First-principles data

orthorhombic BaTiO3, nickel on the titanium site (NiTi), 1/8 substitution / HSE06 (remark: doubtful) / computed widest gap in the density of states around E_F: 2.000 eV [experiment: undoped BaTiO3 (P4mm): band gap = 3.55 eV (polycrystal, optical band gap)]
PdNi2Au3Sn6 in P-3m1, (10-10) facet, t_film = 10.7 Å / HSEsol / computed E_g: 0.00 eV
La6Al7 in R-3m, (10-11) facet, t_film = 5.0 Å / GGA-PBEsol / D(E) averaged from about 0.2 eV below to about 0.2 eV above E_F: 0.887 states/eV per atom
RuAl5 in I4/mcm / LDA / D(E) averaged from about 0.4 eV below to about 0.4 eV above E_F: 0.458 states/eV per atom
Ti2NbB4 in Immm, neutral B vacancy (3-fold site), 35-atom cell / GGA-PBEsol / D(E) averaged from about 0.4 eV below to about 0.4 eV above E_F: 0.384 states/eV per atom
WCo in R-3m, (10-10) facet, t_film = 4.6 Å / GGA-PBEsol / WF: 4.74 eV
MgB4 in Pnma / HSE12s / computed widest gap in the density of states around E_F: 0.608 eV / computed E_gap (HOMO-LUMO): 0.608 eV
TiNb14Al in P4/mmm, neutral Nb vacancy (site 1 of 5), 32-atom cell / HSE06 / D(E) averaged from about 0.4 eV below to about 0.4 eV above E_F: 0.956 states/eV per atom
GeTiTe3, neutral titanium vacancy defect (VTi) in a sheet, 30-atom cell, μ_i = μ_i(pure element) / SevenNet-l3i5 (machine-learned potential) / formation energy: 2.34 eV
Sr5Bi3O in Fmmm, antimony on the bismuth site (SbBi) (9-fold site), 1/12 substitution / HSE06 / D(E) averaged from about 0.4 eV below to about 0.4 eV above E_F: 0.105 states/eV per atom
Hf5Se7Te3 in P3m1, neutral Te vacancy (site 3 of 3), 45-atom cell, from the pure elements / rev-vdW-DF2 (remark: doubtful: it includes the strain energy of another functional's geometry) / formation energy: 2.98 eV
BaPd2P in I41/amd, Au substituting for Pd, 1 in 16 / r²SCAN / substitution energy E_sub: 0.08 eV
Pt3Cu4 in R3m, (11-20) facet, t_film = 4.0 Å / HSE06 / D(E) averaged from about 0.2 eV below to about 0.2 eV above E_F: 0.532 states/eV per atom
rock-salt LuS in Fm-3m / vdW-DF-cx / bulk modulus: 111 GPa
Cu2GeSTeSe in P1 / LDA / D(E) averaged from about 0.4 eV below to about 0.4 eV above E_F: 0.305 states/eV per atom
ramsdellite TiO2, selenium on the oxygen site (SeO) (site 1 of 2), 1/16 substitution / BLYP (remark: doubtful: it includes the strain energy of another functional's geometry) / substitution energy E_sub: 4.61 eV
AgAl3 in Pmmn / optB88-vdW / computed E_g: 0.00 eV
LiYPo2 in R-3m / GGA-PBEsol / average electron effective mass: 0.36 m₀
ZrOTe in P4/nmm, ultrathin sheet, number of layers: 1 / GGA-PBEsol / hole eff. mass (directional harmonic avg.): 0.301 m₀
SnS, sheet / WC / ionization potential: 4.48 eV
YbNi2B2C in I4/mmm, Ge substituting for C, 1 in 5 / AM05 / D(E) averaged from about 0.4 eV below to about 0.4 eV above E_F: 0.362 states/eV per atom
Sc6Al2CO in Fm-3m, gallium on the aluminum site (GaAl), 1/8 substitution / GGA-PBEsol / D(E) averaged from about 0.4 eV below to about 0.4 eV above E_F: 0.452 states/eV per atom
TaMo3Ge4Si4 in Pm, gallium on the silicon site (GaSi) (next to 3 Ge, 3 Mo, 2 Si and 1 Ta), 12.5% Ga doping / r²SCAN / a-axis lattice constant: 6.266 Å / unit-cell edge length b: 3.384 Å / cell parameter along the c axis: 8.642 Å / mean dopant-site bond length (CN = 9): 2.643 Å / ΔV/V (per-atom volumes): 0.765 %
AgZnGa in I4mm, cadmium on the zinc site (CdZn), 1/9 substitution / LDA (remark: doubtful: it includes the strain energy of another functional's geometry) / substitution energy E_sub: 0.24 eV